Computed values

At the rigid-ion Morse (force field) level, MgZn<sub>5</sub>O<sub>6</sub> [Cm] shows a modulus of rigidity (Hill average) of 37.50 GPa and a Young's modulus (Voigt–Reuss–Hill average) of 103.6 GPa. According to PET-MAD-S 1.6 (machine-learned potential), TiCuAl<sub>4</sub> [Cmme] has a modulus of rigidity (Hill average) of 23.45 GPa, a Young's modulus (Voigt–Reuss–Hill average) of 65.00 GPa, a ν<sub>VRH</sub> of 0.386, an isotropic aggregate V<sub>P</sub> of 5.760 km/s, an aggregate shear-wave velocity V<sub>S</sub> of 2.484 km/s and a Debye characteristic temperature from elastic data of 331.8 K. At the GGA-PBE level, MgSn<sub>2</sub>SSe<sub>2</sub> [P-3m1] shows a modulus of rigidity (Hill average) of 27.79 GPa, a Young's modulus (Voigt–Reuss–Hill average) of 71.22 GPa, a single-crystal elastic constant C11 of 87.86 GPa, a single-crystal elastic constant C12 of 35.08 GPa, a single-crystal elastic constant C13 of 40.03 GPa and a single-crystal elastic constant C33 of 82.85 GPa. According to MACE-MPA-0 (machine-learned potential), rutile germania has a modulus of rigidity (Hill average) of 129.6 GPa, a Young's modulus (Voigt–Reuss–Hill average) of 320.9 GPa, a single-crystal elastic constant C11 of 275.3 GPa, a single-crystal elastic constant C12 of 139.2 GPa, a single-crystal elastic constant C13 of 146.4 GPa and a single-crystal elastic constant C33 of 474.7 GPa. When it is measured, the shear modulus is 150.8 GPa (rutile structure, 298 K, isotropic average), the Young's modulus is 378 GPa (tetragonal), the C11 is 337.2 GPa (rutile structure, 298 K), the C12 is 188.2 GPa (rutile structure, 298 K), the C13 is 187.4 GPa (rutile structure, 298 K) and the C33 is 599.4 GPa (single crystal, ultrasonics). According to GFN1-xTB (tight binding), Ga<sub>3</sub>P<sub>2</sub>As [I-4m2] has a modulus of rigidity (Hill average) of 35.32 GPa, a Young's modulus (Voigt–Reuss–Hill average) of 89.76 GPa, a single-crystal elastic constant C11 of 118.2 GPa, a single-crystal elastic constant C12 of 28.89 GPa, a single-crystal elastic constant C13 of 48.54 GPa and a single-crystal elastic constant C33 of 98.72 GPa. According to DFT-LDA, ReMoO<sub>6</sub> [P4/mnc] has a modulus of rigidity (Hill average) of 121.9 GPa, a Young's modulus (Voigt–Reuss–Hill average) of 268.1 GPa, an ω<sub>max</sub>(Γ) of the simulation cell of 1035 cm-1, a relative energy vs. P4212 ordering of -10.46 meV/atom, a ν<sub>VRH</sub> of 0.099 and an isotropic aggregate V<sub>P</sub> of 6.764 km/s. At the GGA-PBEsol level, Ba<sub>4</sub>GeBr<sub>4</sub> [P-43m] shows a modulus of rigidity (Hill average) of 2.44 GPa, a Young's modulus (Voigt–Reuss–Hill average) of 7.06 GPa, a single-crystal elastic constant C11 of 27.77 GPa, a single-crystal elastic constant C12 of 18.62 GPa and a single-crystal elastic constant C44 of 1.56 GPa. At the PET-OMAD-S (machine-learned potential) level, Ga<sub>7</sub>P<sub>4</sub>As<sub>3</sub> [Cm] shows a modulus of rigidity (Hill average) of 41.66 GPa and a Young's modulus (Voigt–Reuss–Hill average) of 104.7 GPa. According to PET-OMAD-S (machine-learned potential), Zn<sub>7</sub>SeTe<sub>6</sub> [R-3m] has a modulus of rigidity (Hill average) of 24.90 GPa, a Young's modulus (Voigt–Reuss–Hill average) of 66.02 GPa, a single-crystal elastic constant C11 of 93.07 GPa, a single-crystal elastic constant C12 of 45.65 GPa, a single-crystal elastic constant C13 of 50.89 GPa and a single-crystal elastic constant C33 of 86.54 GPa. At the SevenNet-l3i5 (machine-learned potential) level, Ba<sub>2</sub>NbSnO<sub>6</sub> [P4/mmm] shows a modulus of rigidity (Hill average) of 72.73 GPa, a Young's modulus (Voigt–Reuss–Hill average) of 179.9 GPa, a single-crystal elastic constant C11 of 211.3 GPa, a single-crystal elastic constant C12 of 71.34 GPa, a single-crystal elastic constant C13 of 54.25 GPa and a single-crystal elastic constant C33 of 242.6 GPa. At the DFT-LDA level, MgAgP [P-62m] shows a modulus of rigidity (Hill average) of 30.17 GPa, a Young's modulus (Voigt–Reuss–Hill average) of 82.02 GPa, a single-crystal elastic constant C11 of 162.9 GPa, a single-crystal elastic constant C12 of 84.10 GPa, a single-crystal elastic constant C13 of 58.33 GPa and a single-crystal elastic constant C33 of 150.9 GPa. According to PET-OMat-S (machine-learned potential), ordered Ge<sub>2.5</sub>Si<sub>0.5</sub>N<sub>4</sub> [R-3m] has a modulus of rigidity (Hill average) of 177.7 GPa, a Young's modulus (Voigt–Reuss–Hill average) of 417.7 GPa, a single-crystal elastic constant C11 of 487.7 GPa, a single-crystal elastic constant C12 of 104.2 GPa, a single-crystal elastic constant C13 of 48.86 GPa and a single-crystal elastic constant C33 of 548.8 GPa. According to PET-MAD-S 1.6+D3(BJ) (machine-learned potential), InGaNAs [P3m1] has a modulus of rigidity (Hill average) of 40.14 GPa, a Young's modulus (Voigt–Reuss–Hill average) of 105.3 GPa, a single-crystal elastic constant C11 of 143.6 GPa, a single-crystal elastic constant C12 of 61.84 GPa, a single-crystal elastic constant C13 of 64.51 GPa and a single-crystal elastic constant C33 of 175.9 GPa. According to SevenNet-0 (machine-learned potential), Li<sub>2</sub>VNbO<sub>6</sub> [Amm2] has a modulus of rigidity (Hill average) of 17.05 GPa, a Young's modulus (Voigt–Reuss–Hill average) of 46.80 GPa, a ν<sub>VRH</sub> of 0.373, an isotropic aggregate V<sub>P</sub> of 5.244 km/s, an aggregate shear-wave velocity V<sub>S</sub> of 2.363 km/s and a Debye characteristic temperature from elastic data of 330.8 K. According to SevenNet-0 (machine-learned potential), ilmenite-type magnesium metagermanate [R-3] has a modulus of rigidity (Hill average) of 83.78 GPa, a Young's modulus (Voigt–Reuss–Hill average) of 215.7 GPa, a single-crystal elastic constant C11 of 325.0 GPa, a single-crystal elastic constant C12 of 135.5 GPa, a single-crystal elastic constant C13 of 85.67 GPa and a single-crystal elastic constant C33 of 271.8 GPa. According to MACE-MPA-0 (machine-learned potential), SnSi<sub>2</sub>Ge<sub>3</sub> [Imm2] has a modulus of rigidity (Hill average) of 30.58 GPa, a Young's modulus (Voigt–Reuss–Hill average) of 79.20 GPa, a ν<sub>VRH</sub> of 0.295, a Vickers hardness predicted by an empirical model of 4.618 GPa, an isotropic aggregate V<sub>P</sub> of 4.802 km/s and an aggregate shear-wave velocity V<sub>S</sub> of 2.590 km/s.